According to DFT (r2SCAN), LaNbO4 in I41/a (+3% uniaxial strain along [001]) has a calculated smallest direct gap of 4.799 eV. Measurements on unstrained LaNbO4 (monoclinic fergusonite, C2/c) find a band gap of 4.35 eV (powder, UV-vis diffuse reflectance).